DFT-r2SCAN run on B₂CoTa (Pnma), (100)-oriented surface, Co termination above Ta finished: surface formation energy = 3.6 J/m^2
DFT-r2SCAN run on strontium metatantalate (C2/m), (101̄)-oriented surface, O termination above O and Ta, from the bulk band edges finished: conduction band minimum below the vacuum level = 2.7 eV
DFT-r2SCAN run on scheelite-type CaF₄Zn, (001)-oriented surface, 2 F termination above CaZn finished: outward shift δz of outer F atoms with respect to mid-slab = -0.06 Å
DFT-r2SCAN run on HfCoGa (P-62m), (10-10) surface, ending in half a plane of HfCoGa over Ga finished: work function φ = 4.1 eV
r²SCAN with HSE06 band edges run on Ba3SrO4 (Cmmm), interstitial O, in the growth that favours it most (remark: further charges may be stable) finished: charge-state 0 formation energy (EF at the VB maximum) = 0.83 eV, charge-state -1 formation energy (EF at the VB maximum) = 3.37 eV, charge-state -2 formation energy (EF at the VB maximum) = 4.97 eV
PBE0 run on C-type yttria, F incorporated on the O sublattice complexed with Ca incorporated on the Y sublattice finished: (0/+) defect level above the top of the valence band = 0.74 eV
r²SCAN+rVV10 with HSE06 band edges run on pyrite-type magnesium ditelluride, Br incorporated on the Te sublattice finished: ZPL (h⁺ capture at q = -1) = 0.94 eV, reorganisation energy λ for hole capture by a centre of charge -1 = 0.30 eV, mean phonon energy ħω for hole capture at q = -1 = 18 meV, Huang–Rhys factor S (lower bound, hole capture, q = -1) = 16.4, classical barrier ΔEb for non-radiative hole capture in the -1 charge state = 0.34 eV, peak emission energy Eem for hole capture at charge -1 (if radiative) = 0.64 eV
DFT-r2SCAN run on Fe6CoSi (P4/mmm), (001) surface, ending in FeSi over 2 Fe and, on the other side, ending in 2 Fe over FeCo finished: average surface energy = 2.26 J/m^2, average isotropic surface stress (positive = tensile) = 1.7 N/m
DFT-HSE06 run on Cu₂In₂SSe₃ (C2), F incorporated on the Se sublattice, Wyck. 2a, frac. coords. 0 0.77 0 finished: (0/+) defect level above the top of the valence band = 0.88 eV, donor ionization energy (0/+) = 0.00 eV
DFT-r2SCAN run on Zr2CuZn3 (Pmm2), (010) surface, ending in ZrZn2 over ZrCuZn finished: work function φ = 4.4 eV
DFT-r2SCAN run on BaP2O6 (P212121) finished: volume = 14 Å3/atom [lab value: volume 14.08 Å³/atom (diffraction)]
DFT-r2SCAN run on copper germanate (R3̄), (112̄0)-oriented surface, O termination above O and Ge finished: occupied surface-state energy referenced to the valence band top = 0.35 eV, azimuthally averaged tensile surface stress = 0.8 N/m
r²SCAN+rVV10 with HSE06 band edges run on thorium nitride iodide (P4/nmm), C incorporated on the N sublattice (remark: further charges may be stable) finished: FWHM at 300 K of the luminescence from electron capture by a centre of charge 0 = 0.41 eV
r²SCAN+rVV10 with HSE06 band edges run on 2H-molybdenum disulphide, Na incorporated on the Mo sublattice, growth conditions most conducive to defect formation (remark: further charges may be stable) finished: charge-state 0 formation energy (EF at the VB maximum) = 4.68 eV, charge-state -1 formation energy (EF at the VB maximum) = 4.91 eV, charge-state -2 formation energy (EF at the VB maximum) = 5.84 eV, charge-state -3 formation energy (EF at the VB maximum) = 7.24 eV
DFT-r2SCAN run on LaZn₂ (Imma), (011)-oriented surface, La termination above Zn finished: outward shift δz of outer La atoms with respect to mid-slab = -0.01 Å
DFT-r2SCAN run on NbPRu (Pnma), dilute Si dopant (remark: it replaces P) finished: dissolution enthalpy under solute-saturated conditions = -0.19 eV, volume change = 1.9 Å³ per solute atom